Calculated properties

When SnAg$_{4}$Ni [C2/m] is calculated with BEEF-vdW, the density of states within about 0.2 eV of the Fermi level is 0.404 states/eV per atom.

When Nb$_{2}$W$_{3}$Ta$_{2}$ [R$\bar{3}$m] is calculated with DFT-r2SCAN, the density of states within about 0.2 eV of the Fermi level is 0.847 states/eV per atom.

When AlMg$_{2}$Ca$_{3}$ [P4/mmm] is calculated with DFT (LDA), the density of states within about 0.2 eV of the Fermi level is 0.709 states/eV per atom.

When MoReS$_{3}$Te [P3m1] (under 3 GPa pressure) is calculated with r2SCAN+D3(BJ)-ATM, the density of states within about 0.2 eV of the Fermi level is 0.370 states/eV per atom.

We ran DFT-PBEsol on HfTaF6 [Fm-3m] (remark: doubtful: a missing or small moment may come from starting with too little spin, or none) and found that its density of states within about 0.2 eV of the Fermi level is 0.998 states/eV per atom, its elastic constant C11 is 280.1 GPa, its elastic constant C12 is 19.81 GPa and its elastic constant C44 is -12.29 GPa.

We ran r2SCAN+D3(BJ) on GaRu$_{2}$Sc$_{3}$ [P4/mmm] and found that its density of states within about 0.2 eV of the Fermi level is 0.464 states/eV per atom.

When Cu$_{8}$PtNi [P4/m] ((001)-plane biaxial strain: +1.6%) is calculated with DFT-HSE06 (remark: doubtful), the density of states within about 0.2 eV of the Fermi level is 0.285 states/eV per atom.

In the lab, MnN (theta-MnN, tetragonally distorted NaCl type, I4/mmm) shows an ordered moment of 3.3 μB (for Mn, 300 K, neutron powder diffraction). We ran DFT-HSE06 on MnN [P$\bar{6}$2m] and found that its density of states within about 0.2 eV of the Fermi level is 0.253 states/eV per atom, its spin polarisation near the Fermi level is 74.06 % and its largest spin moment on one atom is 4.085 μB.

We ran DFT-PBEsol on CoW [P4/mmm] and found that its density of states within about 0.2 eV of the Fermi level is 0.619 states/eV per atom, its mean Fermi velocity is 5.152 10⁵ m/s, its shear modulus (Hill average) is 135.6 GPa, its Young's modulus (Hill average) is 355.0 GPa, its elastic constant C11 is 611.2 GPa and its elastic constant C12 is 130.9 GPa.

When Nb$_{2}$ZrSi$_{2}$C$_{5}$ [P3m1] is calculated with DFT-r2SCAN, the density of states within about 0.2 eV of the Fermi level is 0.324 states/eV per atom.

We ran rMGGAC on Zr2SSeTe2 [P3m1] (under biaxial strain of -3% in the (0001) plane) and found that its density of states within about 0.2 eV of the Fermi level is 0.185 states/eV per atom.

When L12 Pt3In [Pm-3m] (-0.8% biaxial strain in the (111) plane) is calculated with DFT (LDA), the density of states within about 0.2 eV of the Fermi level is 0.713 states/eV per atom, the mean Fermi velocity is 4.124 10⁵ m/s, the energy relative to the unstrained cell is 2.514 meV/atom and the mean in-plane stress, positive in tension is -3.241 GPa.

When GaPt$_{2}$Mn [P4/mmm] is calculated with DFT-PBEsol (remark: not the ground state), the density of states within about 0.2 eV of the Fermi level is 0.278 states/eV per atom, the mean Fermi velocity is 4.636 10⁵ m/s, the spin polarisation near the Fermi level is -65.60 %, the shear modulus (Hill average) is 86.51 GPa, the Young's modulus (Hill average) is 227.8 GPa and the elastic constant C11 is 293.1 GPa.

When InAl2NAs2 [Cm] (at 8 GPa) is calculated with DFT-HSE06, the density of states within about 0.2 eV of the Fermi level is 0.019 states/eV per atom.

When AuCdCuZn [F-43m] is calculated with DFT-HSE06, the density of states within about 0.2 eV of the Fermi level is 0.212 states/eV per atom and the mean Fermi velocity is 16.11 10⁵ m/s.

When MoW$_{2}$Ta$_{3}$ [P4/mmm] is calculated with DFT-HSE06, the density of states within about 0.2 eV of the Fermi level is 0.645 states/eV per atom.

We ran DFT-r2SCAN on TaGa2Al3 [P-4m2] (on the lattice of HfGa2Al3) and found that its density of states within about 0.2 eV of the Fermi level is 0.401 states/eV per atom.

We ran DFT-PBEsol on Ag$_{5}$Sc [P4/mmm] and found that its density of states within about 0.2 eV of the Fermi level is 0.415 states/eV per atom.

We ran MS2 on Zr2VAl3 [R-3m] (-2.4% uniaxial strain along [0001]) and found that its density of states within about 0.2 eV of the Fermi level is 0.771 states/eV per atom, its spin polarisation near the Fermi level is -9.05 % and its largest spin moment on one atom is 1.027 μB.

When ZrTe$_{2}$ [C2/m] is calculated with DFT-PBEsol, the density of states within about 0.2 eV of the Fermi level is 0.314 states/eV per atom, the shear modulus (Hill average) is 27.92 GPa, the Young's modulus (Hill average) is 67.31 GPa, the Poisson's ratio (Hill average) is 0.205, the longitudinal speed of sound in a polycrystal is 3.388 km/s and the transverse speed of sound in a polycrystal is 2.063 km/s.

We ran HISS on CuSr$_{2}$O$_{3}$ [Immm] (+1% strain applied along the [001] axis) and found that its density of states within about 0.2 eV of the Fermi level is 0.084 states/eV per atom, its energy relative to the unstrained cell is 0.758 meV/atom and its uniaxial stress, positive in tension is 1.705 GPa.

When Mo2PtNi [Pmm2] is calculated with rSCAN, the density of states within about 0.2 eV of the Fermi level is 0.763 states/eV per atom and the mean Fermi velocity is 3.560 10⁵ m/s.

When AlRu$_{6}$Si [P4/mmm] is calculated with optB88-vdW, the density of states within about 0.2 eV of the Fermi level is 1.665 states/eV per atom.

When Pd$_{2}$LaMgSi [I$\bar{4}$m2] (with the lattice vectors of MgLaPd$_{2}$Ga) is calculated with DFT-r2SCAN, the density of states within about 0.2 eV of the Fermi level is 0.695 states/eV per atom, the Drude plasma energy (mean over directions) is 4.247 eV, the Drude plasma energy (in the basal plane) is 4.688 eV, the Drude plasma energy (along c) is 3.188 eV, the resistivity times mean free path, ρλ (mean over directions) is 12.82 10⁻¹⁶ Ω m² and the resistivity times mean free path, ρλ (in the basal plane) is 10.58 10⁻¹⁶ Ω m².

We ran DFT (LDA) on InAu$_{3}$Sc$_{4}$ [R$\bar{3}$m] (under 4.5 GPa pressure) and found that its density of states within about 0.2 eV of the Fermi level is 0.797 states/eV per atom.

We ran DFT (LDA) on NbW [Cmmm] (at 2.5 GPa) and found that its density of states within about 0.2 eV of the Fermi level is 0.611 states/eV per atom and its mean Fermi velocity is 7.677 10⁵ m/s.

We ran DFT-r2SCAN on Pt$_{3}$Rh [Pm$\bar{3}$m] and found that its density of states within about 0.2 eV of the Fermi level is 1.706 states/eV per atom, its mean Fermi velocity is 3.584 10⁵ m/s, its Drude plasma energy (mean over directions) is 8.150 eV and its resistivity times mean free path, ρλ (mean over directions) is 3.745 10⁻¹⁶ Ω m².

We ran optB86b-vdW on VNi$_{2}$AgS$_{4}$ [P$\bar{4}$2m] (+2.4% strain applied along the [110] axis) and found that its density of states within about 0.2 eV of the Fermi level is 0.790 states/eV per atom, its spin polarisation near the Fermi level is -45.95 % and its largest spin moment on one atom is 0.525 μB.

When Ni$_{4}$PdCr [F$\bar{4}$3m] is calculated with DFT-HSE06 (remark: not the ground state), the density of states within about 0.2 eV of the Fermi level is 0.425 states/eV per atom, the spin polarisation near the Fermi level is -38.49 % and the largest spin moment on one atom is 3.868 μB.

We ran DFT-PBEsol on Pt$_{2}$Mn [Immm] (remark: not the ground state) and found that its density of states within about 0.2 eV of the Fermi level is 1.141 states/eV per atom, its mean Fermi velocity is 3.479 10⁵ m/s, its spin polarisation near the Fermi level is 49.28 %, its shear modulus (Hill average) is 74.92 GPa, its Young's modulus (Hill average) is 201.0 GPa and its largest spin moment on one atom is 3.326 μB.

We ran DFT (LDA) on AlLa$_{2}$Si$_{2}$ [Immm] and found that its density of states within about 0.2 eV of the Fermi level is 0.696 states/eV per atom.

When NbHfSi$_{2}$CGe$_{3}$ [Cm] is calculated with DFT-PBEsol, the density of states within about 0.2 eV of the Fermi level is 0.388 states/eV per atom.